Simulation summary

According to PBE, CaNiGa₉ (space group P6₃/mmc, #194) has a maximum local spin moment of 0.000 Bohr magnetons.

According to PBE, Ba2TiSnO6 (space group Fm-3m) (+0.8% biaxial strain in the (001) plane) has a calculated energy band gap of 2.92 eV.

At the PBE0 level, Sc5In2N7 (space group C2/m) (C2/m order with 48% unlike pairs) (remark: doubtful: it includes the strain energy of another functional's geometry) shows a ΔE relative to the C2/m ordered structure (38% unlike pairs) of 4.751 meV/atom.

According to EAM (force field), TaW₃Ag (space group Cm, #8) (-2% uniaxial strain along [001]) has an atomic volume of 16.8 Å³ per atom.

According to PET-OMAD-S (machine-learned potential), MgAgAuSn (space group F4̄3m, #216) has an elastic tensor component C11 of 65.55 GPa, an elastic tensor component C12 of 81.94 GPa and an elastic tensor component C44 of 15.34 GPa.

At the PBE+D3(BJ) level, tetradymite-type Sb₂SeTe₂ shows an a of 4.192 angstrom, a c lattice constant of 29.22 angstrom, a density ρ of 6.470 g/cm³, a ⟨d_NN⟩ of 2.988 angstrom, a minimum distance from Te to its nearest neighbors of 2.986 angstrom and a maximum first-shell bond length around tellurium of 2.986 angstrom. In the lab, it shows a = 4.188, c = 29.937 Å (302 K, diffraction).

At the GLLB-SC level, BiAlO₃ (space group R3m, #160) (+1.5% biaxial strain in the (0001) plane) shows a calculated energy band gap of 5.09 eV.

At the GW (G0W0@PBE) level, In2GaAlO6 (space group P-6m2) shows a calculated E_g^dir of 3.359 eV.

According to RPBE, rock-salt zirconium mononitride (+1.5% biaxial strain in the (001) plane) (remark: without LO-TO splitting) has a highest phonon wavenumber at q = 0 (without LO–TO splitting) of 474 cm^-1.

According to SevenNet-0 (machine-learned potential), Ni₃AgCuIn (space group P6̄m2, #187) (at 2.5 GPa) has an atomic volume of 13.6 Å³ per atom.

At the PBEsol level, LiBiCr₄O₈ (space group I4̄m2, #119) shows a magnetic moment of 0.00 μ_B/atom.

At the Tersoff (force field) level, Ge₅Si₉ (space group R3m, #160) (-4.5% biaxial strain in the (0001) plane, other dimensions held) shows a total energy per atom referenced to zero strain of 65.61 meV/atom and a mean in-plane stress (negative in compression) of -12.24 GPa.

At the PBE level, Ba4SnZr5O15 (space group Cmmm) shows a softest optical mode frequency at q = 0 (negative if unstable) of -143.4 cm^-1.

According to MACE-MPA-0 (machine-learned potential), KSrNbPO₆ (space group F4̄3m, #216) (remark: without LO-TO splitting) has a highest phonon wavenumber at q = 0 (without LO–TO splitting) of 656 cm^-1.

At the revPBE level, MgCNi3 (space group Pm-3m) shows a formation energy per atom of -0.15 eV/atom.

At the LDA level, Y₃In₂Ga₃ (space group P6̄m2, #187) shows a D(E) averaged from about 0.2 eV below to about 0.2 eV above E_F of 0.882 states/eV per atom.

According to PBE, MgLa2O4 (space group I4/mmm) (+0.8% uniaxial strain along [110]) has an average strain perpendicular to the loading direction of -0.196 %.

At the MACE-MPA-0 (machine-learned potential) level, Pb2HfNbO6 (space group P4/mmm) (+2.4% biaxial strain in the (110) plane) shows an atomic volume of 14.5 Å³ per atom.

According to HSE06, In₂AlP₃ (space group P3m1, #156) (+1.6% uniaxial strain along [0001], other dimensions held) has a calculated energy band gap of 1.75 eV.

At the PBE level, ordered AlP₀.₅As₀.₅ (space group R3m, #160) (on the lattice of Ga2PAs) shows a shear modulus (VRH average) of 43.20 GPa, a Young's modulus E in the Hill approximation of 108.3 GPa, an elastic tensor component C11 of 138.7 GPa, an elastic tensor component C12 of 44.70 GPa and an elastic tensor component C13 of 36.09 GPa.

At the rigid-ion Morse (force field) level, ordered Mg₀.₅Zn₀.₅O (space group P4/mmm, #123) (+1.5% biaxial strain in the (001) plane) (remark: without LO-TO splitting) shows a highest phonon wavenumber at q = 0 (without LO–TO splitting) of 662 cm^-1.

At the AM05 level, beta-quartz silicon dioxide (+1.5% uniaxial strain along [1-100], other dimensions held) shows a calculated E_g^dir of 5.841 eV. Measurements on unstrained SiO2 (P42/mnm) find an optical gap of 8.75 eV (single crystal, 290 K, optical absorption threshold).

At the RPBE level, a sheet of HfS2 (+1% uniaxial strain along a shortest lattice vector) shows a conduction band minimum below the vacuum level of 4.97 eV.

According to GFN1-xTB (tight binding), 2H-WSe2 (space group P63/mmc) (-2% biaxial strain in the (0001) plane) has a total energy per atom referenced to zero strain of 9.943 meV/atom and a mean in-plane stress (negative in compression) of -4.380 GPa.